First-principles data

Q: What does r2SCAN give for LiNpO4 (space group R-3m)?
A: The V/N is 11 Å³ per atom.

Q: What does r2SCAN give for BaCdGeS4 (space group I-4)?
A: The V/N is 27 Å³ per atom.

Task: estimate the r2SCAN result for SrAlSn (space group P6_3mc).
Answer: V/N 30 Å³ per atom

Task: estimate the r2SCAN result for Li3AuH (space group Pm-3m).
Answer: V/N 12 Å³ per atom

Q: What does HSE06 give for AlSnSbO6 (space group P312)?
A: The V/N is 11 Å³ per atom.

Q: What does r²SCAN+rVV10 give for NaSn2Sb2 (space group R-3m)?
A: The V/N is 30 Å³ per atom.

Q: What does r2SCAN give for Y3S2 (space group P-3m1)?
A: The V/N is 24 Å³ per atom.

Task: estimate the r²SCAN+D4 result for Ta2BSe2 (space group P-3m1).
Answer: V/N 18 Å³ per atom

Task: estimate the r2SCAN result for ZnB2Se4 (space group I-4).
Answer: V/N 19 Å³ per atom

Task: estimate the r2SCAN result for Ca4NCl5 (space group C2/m).
Answer: V/N 24 Å³ per atom

Task: estimate the HSE06 result for Rb2GeCl2F4 (space group I4/mmm).
Answer: V/N 22 Å³ per atom

Task: estimate the optB86b-vdW result for YScTe3 (space group R3m).
Answer: V/N 32 Å³ per atom

Task: estimate the r2SCAN result for Na2AuSb (space group Cmcm).
Answer: V/N 26 Å³ per atom
In the lab, it shows a volume of 25.62 Å³/atom (diffraction).

Q: What does r2SCAN give for ZrVO3(PO4) (space group C2/m)?
A: The V/N is 18 Å³ per atom.

Q: What does r2SCAN give for RaZnPF (space group P4/nmm)?
A: The V/N is 22 Å³ per atom.

Q: What does r2SCAN give for ScHf2ZrN4 (space group P4/mmm)?
A: The V/N is 12 Å³ per atom.